Simulation summary

crystal & space group & case & experiment & theory & remark & result \\
\hline
NaP3 & R-3m & - & - & PBEsol & - & lowest optical phonon frequency at Γ (imaginary shown as negative) 55.37 cm-1 \\
zinc telluride (ZnTe) & F-43m & +1% biaxial strain in the (001) plane & unstrained ZnTe (F-43m): band gap = 2.26 eV & PBE0 & - & calculated minimum direct band gap 2.803 eV \\
AlB2-type niobium diboride & - & - & - & PBE & - & V/N 9.2 Å3/atom \\
TiTaW2 & P4/mmm & - & - & EAM (force field) & without LO-TO splitting & top zone-centre optical mode 273 cm-1 \\
NaZnAs & P4/nmm & -2.25% biaxial strain in the (001) plane & - & PET-MAD-S 1.6+D3(BJ) (machine-learned potential) & - & V/N 18.8 Å3/atom \\
MoV2 & Fd-3m & on the lattice of TaV2 & - & PBEsol & - & electron-phonon coupling constant λ 0.372; mean free path of electrons at 300 K 6.558 nm \\
zinc blende ZnSe & F-43m & - & volume = 22.55 Å³/atom (diffraction) & LDA & - & V/N 21.4 Å3/atom \\
B1 hafnium nitride & - & +1% biaxial strain in the (001) plane & unstrained HfN (rock-salt, Fm-3m): resistivity = 33 μΩ cm (bulk, approximate) & PBEsol & - & lowest optical phonon frequency at Γ (imaginary shown as negative) 473.9 cm-1; phonon-limited basal-plane resistivity at 300 K 12.66 μΩ·cm; phonon resistivity ρph parallel to c at T = 300 K 11.01 μΩ·cm; electron-phonon coupling constant λ 0.755; mean free path of electrons at 300 K 5.629 nm \\